Simulation summary

formula & symmetry & system & functional & remark & result & experiment \\
\hline
Zr2Br3Cl5 & P1 & -2% biaxial strain in the (001) plane & HSE06 & - & calculated smallest direct gap 4.226 eV & - \\
Sn2GeSi4 & R3m, No. 160 & - & SevenNet-0 (machine-learned potential) & - & bulk modulus 59 GPa & - \\
WMo & Cmme & - & EAM (force field) & - & volume 15.8 Å³ per atom & - \\
V7Fe6 intermetallic & R-3m, No. 166 & - & GGA-PBEsol & - & density 7.560 g/cm³; mean distance to the nearest neighbour 2.356 Å; lattice constant a 4.657 Å; lattice constant c 24.26 Å; mean distance from the V site to its first shell of neighbours 2.658 Å & - \\
ordered Cd0.5Zn0.5Te & P3m1, No. 156 & - & PBE+D3 & doubtful: it includes the strain energy of another functional's geometry & formation energy -0.38 eV per atom & - \\
ordered AlAs0.875P0.125 & Pmm2, No. 25 & - & GFN1-xTB (tight binding) & - & shear modulus (Hill average) 28.74 GPa; Young's modulus (Hill average) 75.62 GPa; Poisson's ratio (Hill average) 0.316; Vickers hardness (empirical estimate) 4.340 GPa; longitudinal speed of sound in a polycrystal 5.366 km/s; transverse speed of sound in a polycrystal 2.785 km/s & - \\
galena (PbS) & Fm-3m & at 6 GPa & PET-OMAD-S (machine-learned potential) & without LO-TO splitting & highest zone-center phonon frequency 127 cm⁻¹ & PbS (Fm-3m) at ambient pressure: highest zone-centre phonon 65.04 cm⁻¹ (300 K, zone-centre TO phonon) \\
Zn4Se2STe & Pm & +0.75% biaxial strain in the (010) plane & Stillinger-Weber (force field) & - & volume 23.8 Å³ per atom & - \\
lithium tantalum niobium oxide Li2TaNbO6 & R-3, No. 148 & - & r²SCAN & doubtful: it includes the strain energy of another functional's geometry & formation energy -2.82 eV per atom & - \\
BiSbSeTe2 & - & 2D slab, +1.5% uniaxial strain in its plane, at right angles to a shortest lattice vector & PW91 & - & electron affinity 4.42 eV & - \\
KNaZn2F6 & Fm-3m & at 6 GPa & GGA-PBE & - & lattice constant a 7.990 Å; density 3.996 g/cm³; mean distance to the nearest neighbour 2.163 Å; shortest distance from K to its first shell of neighbours 2.825 Å; longest distance from K to its first shell of neighbours 2.825 Å; change in volume -6.707 % & - \\
sodium lithium barium arsenide NaLiBa2As2 & P-62m, No. 189 & -3% biaxial strain in the (10-10) plane & GGA-PBE & - & hole mass (harmonic mean over directions) 0.265 m_e; energy relative to the unstrained cell 9.558 meV/atom; mean in-plane stress, positive in tension -1.734 GPa & - \\